Formula  Space group  System  Functional  Remark  ω_max(Γ) [cm^-1]  measured
Al5Ga3N4As4  Cm  -  PET-MAD-S 1.6 (machine-learned potential)  without LO-TO splitting  613  -
B2PN  I-42d  -  GFN1-xTB (tight binding)  without LO-TO splitting  897  -
C4H8N10O8  P-1  at 1 GPa  PET-OMat-S+D3(BJ) (machine-learned potential)  without LO-TO splitting  3352  -
SnCdPb2S4  R-3m  -  SevenNet-l3i5 (machine-learned potential)  without LO-TO splitting  251  -
Al2Ga3P4As  R3m  -  GFN1-xTB (tight binding)  without LO-TO splitting  401  -
GaCu2Y2  Cmmm  -  SevenNet-0 (machine-learned potential)  without LO-TO splitting  203  -
carbon dioxide  P4_2/mnm  -  SevenNet-0+D3(BJ) (machine-learned potential)  without LO-TO splitting  2311  CO2 (alpha-CO2 (cubic), Pa-3): highest zone-centre phonon = 2344 cm⁻¹ (film, 65 K, infrared transmission spectroscopy)
CuPtCo2  Pmmm  -  r²SCAN  without LO-TO splitting  256  -
SnBrCl  Cmmm  -  PET-MAD-S 1.6 (machine-learned potential)  without LO-TO splitting  217  -
Sb2Se2S  R3m  -  r2SCAN+rVV10  without LO-TO splitting  258  -
GaIn2RbI4  P2/m  -  r²SCAN  without LO-TO splitting  94  -
Mn6C2O  P-42_1m  -  GGA-PBEsol  without LO-TO splitting  710  -
PtLi2Br6  Fm-3m  -  SevenNet-0+D3(BJ) (machine-learned potential)  without LO-TO splitting  233  -
MoY2Ca3O9  P-3m1  -  PET-OMat-S (machine-learned potential)  without LO-TO splitting  843  -
Nb2ZnLaO7Cl  P4/mmm  -  PET-OMat-S (machine-learned potential)  without LO-TO splitting  952  -
Ti6Pb2O  P-3m1  -  PET-MAD-S 1.6 (machine-learned potential)  without LO-TO splitting  463  -
Hg4Mg3STe6  R3m  -  PET-OMAD-S (machine-learned potential)  without LO-TO splitting  265  -
MgTi4SiC2  P-6m2  -  HSE  without LO-TO splitting  652  -
Pb3PtBa  I4mm  -  HSE  without LO-TO splitting  130  -
Au3SrBaGe4As  Pmm2  -  SevenNet-0 (machine-learned potential)  without LO-TO splitting  167  -
Rh4MnHf5  P4/mmm  -  PET-OMat-S (machine-learned potential)  without LO-TO splitting  233  -
MgZnSe2  P4/mmm  -  WC  without LO-TO splitting  240  -
CdSnSeTe  -  sheet  r²SCAN  without LO-TO splitting  176  -
In3Ga4N7  R3m  -  PET-OMat-S (machine-learned potential)  without LO-TO splitting  562  -